{"compound": "hexagonal Na3Sb", "space_group": "P63/mmc", "system": "Ca substituting for Na (11-fold site), 1 in 18", "method": "RPBE", "remark": "doubtful: it includes the strain energy of another functional's geometry", "substitution energy [eV]": 0.06}
{"compound": "ZrNbN2", "space_group": "P-6m2", "system": "(11-20) surface, 7.7 Å film", "method": "DFT-PBE", "E_vac − EF [eV]": 3.81}
{"compound": "InGaSSe", "space_group": "P-6m2", "system": "neutral S vacancy, 32-atom cell, from the pure elements", "method": "PET-OMat-S+D3(BJ) (machine-learned potential)", "ΔEf [eV]": 2.38}
{"compound": "yttrium scandium gallium nitride (Y2Sc2Ga3N7)", "space_group": "Imm2, orthorhombic", "method": "HSEsol", "calculated E_gap [eV]": 2.00}
{"compound": "V2Si3C5", "space_group": "P3m1, trigonal", "method": "DFT-PBE", "cell length a [Å]": 3.117, "c [Å]": 12.99}
{"compound": "H-phase Ti2AlC", "system": "Ga substitutional on Al (GaAl), 1 in every 8 substituted", "method": "DFT-PBE", "average DOS within approximately ±0.4 eV of the Fermi level [states/eV per atom]": 0.403}
{"compound": "ordered Sn0.5Si0.5O2", "space_group": "P-421m, tetragonal", "system": "Ga substitutional on Sn (GaSn), 1 in every 4 substituted", "method": "DFT (r2SCAN)", "substitution energy [eV]": 0.78}
{"compound": "Cd4HgTe5", "space_group": "Imm2", "system": "(100) surface, 9.4 Å film", "method": "DFT-PBE", "⟨dNN⟩ [Å]": 2.819, "slab thickness between the outermost nuclei [Å]": 7.561, "shortest interatomic distance d_min [Å]": 2.808}
{"compound": "zinc hafnium oxide (Zn2HfO4)", "space_group": "Fd-3m, cubic", "method": "DFT-PBE", "cell length a [Å]": 8.764}
{"compound": "L12 TaIr3", "space_group": "Pm-3m, cubic", "method": "optB88-vdW", "average DOS within approximately ±0.2 eV of the Fermi level [states/eV per atom]": 0.376, "mean magnitude of the group velocity on the Fermi surface [10⁵ m/s]": 6.116}
{"compound": "AlB2-type MgB2", "space_group": "P6/mmm", "system": "(11-20) surface, 7.6 Å film", "method": "DFT (LDA)", "average DOS within approximately ±0.2 eV of the Fermi level [states/eV per atom]": 0.323}
{"compound": "ordered Ga0.4Al0.6As", "space_group": "Cm, monoclinic", "system": "Sn substitutional on Ga (SnGa) (site 1 of 2), 1 in every 6 substituted", "method": "DFT (r2SCAN)", "cell length a [Å]": 7.032, "unit cell dimension b [Å]": 4.054, "c [Å]": 16.57, "average bond length at the dopant site (4 nearest neighbors) [Å]": 2.654, "relative change in mean atomic volume [%]": 2.462}
{"compound": "1T-HfSe2", "space_group": "P-3m1, trigonal", "system": "two-dimensional crystal, layer count 1", "method": "DFT (LDA)", "IP [eV]": 5.58}
{"compound": "fcc Rh", "system": "neutral vacancy (VRh), 27-atom simulation cell, with respect to the elemental phases", "method": "DFT-PBEsol", "ΔEf [eV]": 2.39, "expt.": "Rh (Fm-3m): vacancy formation energy = 1.71 eV"}
{"compound": "HfOs2 Laves phase(10-10) slab", "system": "13.5 Å thick film", "method": "DFT-PBEsol", "remark": "doubtful: it includes the strain energy of another functional's geometry", "γ_surf [J/m²]": 3.37}
{"compound": "iridium palladium silicide (IrPdSi2)", "space_group": "Pmn21, orthorhombic", "system": "(100) face, 5.2 Å thick film", "method": "DFT (r2SCAN)", "remark": "doubtful: it includes the strain energy of another functional's geometry", "γ_surf [J/m²]": 1.92}
{"compound": "Fe-Co-Ni compound Fe3Co2Ni", "space_group": "Cmmm, orthorhombic", "system": "neutral missing Co atom (VCo), supercell of 24 atoms", "method": "DFT-PBEsol", "average DOS within approximately ±0.4 eV of the Fermi level [states/eV per atom]": 0.903, "spin polarization ratio near the Fermi energy [%]": -64.88, "net magnetic moment of the simulation cell (spin only) [μ_B]": 48.12, "highest spin moment of any atom [μ_B]": 2.845}
{"compound": "NaAlI4", "space_group": "Pnma", "system": "Mg substituting for Na, 1 in 4", "method": "DFT-PBEsol", "substitution energy [eV]": 2.16}
{"compound": "ordered Sn0.25Ge0.75", "space_group": "P3m1, trigonal", "system": "Ga substitutional on Ge (GaGe) (site 3 of 9), 1 in every 27 substituted", "method": "WC", "calculated energy gap between occupied and unoccupied states [eV]": 0.000}
{"compound": "2H-CuAlO2", "space_group": "P63/mmc, hexagonal", "system": "neutral Cu antisite on the Al site (CuAl), supercell of 32 atoms", "method": "DFT-PBEsol", "remark": "doubtful: the moment doesn't fit the electron count, so bands are partly filled on this k-mesh", "calculated widest gap in the density of states around EF [eV]": 1.341, "calculated energy gap between occupied and unoccupied states [eV]": 0.000}
{"compound": "ordered In0.5Ga0.5AlO3", "space_group": "R3, rhombohedral", "system": "neutral missing Al atom (VAl) (site 2 of 2), supercell of 40 atoms", "method": "DFT-PBE", "calculated widest gap in the density of states around EF [eV]": 2.693, "calculated energy gap between occupied and unoccupied states [eV]": 0.000}
{"compound": "InSb3Se3Te3", "space_group": "Pm", "system": "sheet, 2 layers", "method": "PBE+D3(BJ)", "calculated smallest valence-to-conduction band gap at the same k-point [eV]": 0.403}
{"compound": "WSiC2", "space_group": "P3m1", "system": "neutral C-on-W antisite (site 2 of 2), 32-atom cell, from the pure elements", "method": "PET-OMat-S (machine-learned potential)", "ΔEf [eV]": 2.06}
{"compound": "Al6As5P", "space_group": "Cm", "method": "PET-OMat-S (machine-learned potential)", "G_Hill [GPa]": 40.86, "Young's modulus (Voigt–Reuss–Hill average) [GPa]": 102.6, "highest Γ-point phonon frequency of the simulation cell [cm^-1]": 396.9, "excess enthalpy over a mechanical mixture of F-43m AlP and F-43m AlAs [meV per atom]": 2.433, "polycrystalline Poisson's ratio ν (Hill average)": 0.255, "hardness (Vickers, empirical estimate) [GPa]": 6.169}
{"compound": "Ni4P2SbAsS4", "space_group": "P1", "method": "DFT-PBEsol", "remark": "doubtful: it includes the strain energy of another functional's geometry", "formation energy per atom [eV atom⁻¹]": -0.41}
{"compound": "ordered Si0.5Sn0.5", "space_group": "Pmma, orthorhombic", "system": "Sb substitutional on Sn (SbSn), 1 in every 16 substituted", "method": "DFT (r2SCAN)", "substitution energy [eV]": 0.51}
{"compound": "cobalt chromium silicide (CoCrSi2)", "space_group": "P21, monoclinic", "system": "(100) face, 4.6 Å thick film", "method": "MACE-MPA-0 (machine-learned potential)", "γ_surf [J/m²]": 2.31}
{"compound": "mullite-type Bi2Al4O9", "method": "DFT (r2SCAN)", "cell length a [Å]": 7.726, "unit cell dimension b [Å]": 8.128, "c [Å]": 5.696, "expt.": "a = 7.72, b = 8.108, c = 5.703 Å (rotating-crystal X-ray diffraction, on the paper's own axes)"}
{"compound": "zinc oxide (ZnO)", "space_group": "F-43m, cubic", "system": "(110) face, 9.8 Å thick film", "method": "DFT-PBE", "IP [eV]": 5.99, "expt.": "ZnO (P63mc): ionisation energy = 7.3 eV (n-type, photoelectric emission)"}
{"compound": "CoFe", "space_group": "Cmmm", "system": "(010) surface, 4.0 Å film", "method": "PW91", "magnetic moment per atom [μB per atom]": 2.29}
{"compound": "lithium magnesium hydride (LiMgH3)", "space_group": "R3c, rhombohedral", "system": "neutral Mg antisite on the Li site (MgLi), supercell of 70 atoms", "method": "DFT-PBE", "average outward movement of the atoms coordinating the defect site [Å]": -0.028, "maximum host-atom displacement [Å]": 0.113}
{"compound": "C15 LaRu2", "system": "neutral missing La atom (VLa), 24-site supercell, μ_Ru at the Ru-rich limit", "method": "DFT (LDA)", "ΔEf [eV]": 3.80}